Computed values

Formula & Symmetry & Case & Method & Remark & Result & experimental value \\
\hline
Pt9Zn2In & #123 & point defect Vac_Pt× (site 2 of 4), 24-atom host supercell & WC & - & electronic DOS in a window of about ±0.4 eV centered on the Fermi energy 0.766 states/eV per atom & - \\
cuprite Cu2O & - & point defect As_Cu, 1 out of 16 & GGA-PBEsol & doubtful: the moment doesn't fit the electron count, so bands are partly filled on this k-mesh & total magnetization of the cell 0.964 Bohr magnetons; largest single-site spin moment (m_max) 0.143 Bohr magnetons & - \\
Hf2Cu3Ga & Fmmm & - & r²SCAN & - & electronic DOS in a window of about ±0.4 eV centered on the Fermi energy 0.641 states/eV per atom & - \\
NbPtGe(010) slab & #11 & slab thickness = 3.9 Å & GGA-PBEsol & - & calculated electronic band gap 0.00 eV & bulk NbPtGe (Pnma): band gap = 0 eV (metallic, no gap) \\
Mo10Si5P & C2 & neutral Mo vacancy (6-fold site), 32-atom cell & GGA-PBEsol & - & electronic DOS in a window of about ±0.4 eV centered on the Fermi energy 0.639 states/eV per atom & - \\
SnTe2 & #12 & point defect Sb_Te, 1 out of 16 & HSE & - & electronic DOS in a window of about ±0.4 eV centered on the Fermi energy 0.507 states/eV per atom & - \\
Cd5Zn3S7Se & P3m1 & P substituting for S (site 5 of 7), 1 in 21 & HSE & - & calculated energy of the lowest unoccupied state relative to the highest occupied state 0.000 eV & - \\
Nb2C(11-20) slab & #164 & slab thickness = 6.2 Å & optB88-vdW & - & electronic DOS in a window of about ±0.2 eV centered on the Fermi energy 0.861 states/eV per atom & - \\